First-principles data

## Cs1 F10 In1 Mn2 (space group #51)
DFT-r2SCAN results
net magnetic moment: 0.57 μB/atom

## CuVSSe (space group Pmm2), +0.5% biaxial strain in the (001) plane
DFT-PBEsol results
net magnetic moment: 0.50 μB/atom

## Ag1 Co1 (space group #123), lattice fixed to that of CoPt
LDA (VWN) results
net magnetic moment: 0.81 μB/atom

## Ni1 O6 P2 (space group #2)
DFT-r2SCAN results
net magnetic moment: 0.22 μB/atom

## tau-MnAl (space group #123), lattice fixed to that of MnGa
DFT-PBEsol results
net magnetic moment: 1.19 μB/atom

## Bi1 Cr2 O6 Tl1 (space group #25)
DFT-PBEsol results
net magnetic moment: 0.40 μB/atom

## Cu2FeGeS4 (space group I-42m)
DFT-PBE results
net magnetic moment: 0.47 μB/atom

## Cr1 Te2 Zn1 (space group #166)
DFT-PBE results
remark: not the ground state
net magnetic moment: 0.86 μB/atom

## Mn1 O2 (space group #102), under biaxial strain of +3% in the (001) plane, other dimensions fixed
PBEsol+U results
net magnetic moment: 0.00 μB/atom

## Co1 Cu1 (space group #156), under biaxial strain of +1% in the (0001) plane
DFT-r2SCAN results
net magnetic moment: 0.92 μB/atom

## bcc Fe (space group Im-3m), +3% biaxial strain in the (001) plane
DFT-PBEsol results
net magnetic moment: 2.23 μB/atom
experiment: unstrained Fe (bcc, Im-3m): saturation moment per atom 2.2 μB

## SrCaRu2O6 (space group Imm2)
DFT-PBEsol results
net magnetic moment: 0.36 μB/atom

## O4 Ti1 V1 (space group #119)
LDA+U results
net magnetic moment: 0.17 μB/atom

## Cr1 Mn1 Se2 (space group #164), under 5 GPa pressure
DFT-r2SCAN results
remark: not the ground state
net magnetic moment: 1.95 μB/atom

## Hf1 Mn2 O9 Sr3 (space group #99), under biaxial strain of -0.75% in the (001) plane
DFT-HSE06 results
net magnetic moment: 0.00 μB/atom

## MnGeO4 (space group Cmmm)
mBJ results
remark: not the ground state
net magnetic moment: 0.50 μB/atom

## cubic perovskite CaRuO₃, lattice fixed to that of SrRuO₃
optB88-vdW results
net magnetic moment: 0.38 μB/atom

## Rh2 Sn1 V1 (space group #139)
SCAN results
net magnetic moment: 0.44 μB/atom

## Gd2EuO3 (space group Imm2)
HSE03 results
net magnetic moment: 0.00 μB/atom

## Ni2 Pt1 (space group #11), ferromagnetic
DFT-PBE results
net magnetic moment: 0.57 μB/atom

## Mn3 Ni3 Sn2 (space group #38), under biaxial strain of -2.4% in the (001) plane
DFT-PBEsol results
net magnetic moment: 0.83 μB/atom
experiment: unstrained Ni1.5Mn1.5Sn (alloy, Fm-3m): saturation moment per atom 1 μB (3 K, SQUID M(H) extrapolated from 7 T to zero field)

## tetragonal SrRuO₃ (space group #140)
DFT-PBE results
net magnetic moment: 0.38 μB/atom
experiment: SrRuO3 (Pnma): saturation moment per atom 0.32 μB

## K3Mn2Cl7 (space group I4/mmm)
DFT-r2SCAN results
net magnetic moment: 0.83 μB/atom

## MnFeCo (space group I4mm), +1% uniaxial strain along [100]
DFT-PBEsol results
net magnetic moment: 2.12 μB/atom